According to DFT (r2SCAN), a two-dimensional (2D) nanosheet of ZrSnSe4 has a DOS within ~0.2 eV of E_F of 0.157 states/eV per atom.

According to DFT-PBE, hexagonal PbBi5 (P-62m) (at 6 GPa) (remark: doubtful) has a DOS within ~0.2 eV of E_F of 0.519 states/eV per atom.

According to DFT-PBEsol, LiBSiO4 (I-4) has a ΔH_f of -2.68 eV per atom.

According to DFT-PBEsol, tetragonal WGeO4 (P4/mmm) (remark: doubtful: it includes the strain energy of another functional's geometry) has a ΔH_f of -1.59 eV per atom.

According to PBE0@PBE, ZrGeSi2O8 (P2/m) (+2% biaxial strain in the (100) plane) has a calculated electronic band gap of 4.24 eV.

At the DFT-PBE level, rhombohedral Li4MnCo3O8 (R-3m) shows a mass per unit volume of 4.828 g/cm^3, an average nearest-neighbor distance of 1.986 angstrom, a unit cell dimension a of 5.722 angstrom, a lattice parameter c of 14.10 angstrom and a d_min(Co–any atom) of 1.946 angstrom.

According to PET-OMat-S (machine-learned potential), HfTaZrN3 (P3m1) has a cell volume per atom of 11.5 Å³/atom.

At the DFT-PBEsol level, hexagonal La2Mn2N3Cl3 (P-6m2) shows a calculated electronic band gap of 0.00 eV.

According to DFT (LDA), Fe2Co3Ni3 (Pmmm) has a magnetic moment per atom of 1.41 μ_B/atom.

According to DFT-PBEsol, hexagonal Eu6AgIn (P-6m2) has a calculated electronic band gap of 0.00 eV.

According to r2SCAN+D3(BJ)-ATM, rutile germanium dioxide has a low-frequency dielectric constant of 12.7. When it is measured, the static permittivity is 14.5 (single crystal, in the basal plane, infrared reflectance).

According to DFT (LDA), rock-salt tin selenide has a cell volume per atom of 25.7 Å³/atom. Measurements on it find a volume of 27.27 Å³/atom (diffraction).

At the DFT-PBEsol level, hexagonal LaNiLi (P-62m) (-3.6% uniaxial strain along [0001], other dimensions held) shows a DOS within ~0.2 eV of E_F of 0.631 states/eV per atom.

At the rVV10 level, pyrite-type palladium diselenide (+1.6% biaxial strain in the (111) plane) shows a DOS within ~0.4 eV of E_F of 0.590 states/eV per atom, a strain-induced change in total energy of 3.225 meV/atom and an avg. in-plane stress (+ = tension) of 1.548 GPa.

According to DFT-PBEsol, cubic HfNiGe (F-43m) has a C44 of 93.89 GPa.

According to AM05, hexagonal dihafnium sulfide (Hf2S) (P6_3/mmc) has a calculated electronic band gap of 0.00 eV.

According to DFT-PBEsol, Ta3Sn (P63/mmc) has a DOS within ~0.2 eV of E_F of 1.071 states/eV per atom.

According to Stillinger-Weber (force field), cadmium telluride (CdTe) (-4.5% uniaxial strain along [111]) (remark: without LO-TO splitting) has a highest optical phonon frequency at Γ of 173 1/cm. In experiments on unstrained CdTe (F-43m), the highest zone-centre phonon is 141 cm⁻¹ (Raman scattering).

At the DFT-PBE level, rhombohedral Cu4GaAl7 (R3m) shows a DOS within ~0.4 eV of E_F of 0.281 states/eV per atom.

At the DFT-PBE level, tetragonal CdInTeSe (P4/mmm) (+3% uniaxial strain along [110]) shows a DOS within ~0.2 eV of E_F of 0.229 states/eV per atom and an average v_F of 11.13 10⁵ m/s.

At the GFN1-xTB (tight binding) level, orthorhombic ZrMo3S8 (Pmm2) (+2.4% biaxial strain in the (010) plane) (remark: doubtful: it relaxed to a cell whose proportions differ from the given one's by over 8%) shows a cell volume per atom of 19.4 Å³/atom.

At the HSE06@PBE level, a two-dimensional (2D) nanosheet of Sn2GeSe6 shows a calculated electronic band gap of 1.05 eV.

According to DFT-PBE, orthorhombic Pb3Se2Te (Immm) (-2.4% uniaxial strain along [010], other dimensions held) has a harmonic mean of the directional hole effective masses of 0.116 m_0, a strain-induced change in total energy of 6.990 meV/atom and an axial stress under uniaxial loading (tensile positive) of -3.059 GPa.

At the DFT (r2SCAN) level, defect chalcopyrite ZnGa2Se4 (I-4) (+1% biaxial strain in the (001) plane) shows a calculated minimum direct band gap of 2.010 eV. As measured, unstrained ZnGa2Se4 (defect chalcopyrite, I-4) has a band gap of 2.2 eV (298 K, approximate).

At the DFT (r2SCAN) level, CdAs2 (Pna21) shows a cell volume per atom of 27.5 Å³/atom.

According to Stillinger-Weber (force field), rhombohedral Cd2Hg3Se3Te2 (R3m) has a softest optical mode frequency at q = 0 (negative if unstable) of 26.52 1/cm.

At the DFT (r2SCAN) level, orthorhombic TaNbSiGe (Pmm2) (at 6 GPa) shows a DOS within ~0.2 eV of E_F of 0.328 states/eV per atom.

At the DFT-PBEsol level, trigonal CoZnTe2 (P-3m1) (-1.5% uniaxial strain along [11-20]) shows an average Poisson strain of 0.588 %.

At the PET-OMat-S (machine-learned potential) level, B20 osmium monosilicide shows a softest optical mode frequency at q = 0 (negative if unstable) of 120.6 1/cm.

According to PET-OMat-S (machine-learned potential), TaMoN2 (P-6m2) has a ΔH_f of -0.63 eV per atom.

According to PET-OMat-S (machine-learned potential), wurtzite indium antimonide (+3% biaxial strain in the (11-20) plane, other dimensions held) (remark: without LO-TO splitting) has a highest optical phonon frequency at Γ of 151 1/cm. As measured, unstrained InSb (zincblende, F-43m) has a highest zone-centre phonon of 179.6 cm⁻¹ (300 K, polarized micro-Raman).

According to SCAN, body-centered cubic titanium has a cell volume per atom of 17.0 Å³/atom. In experiments on it, the volume is 17.68 Å³/atom (298 K, diffraction).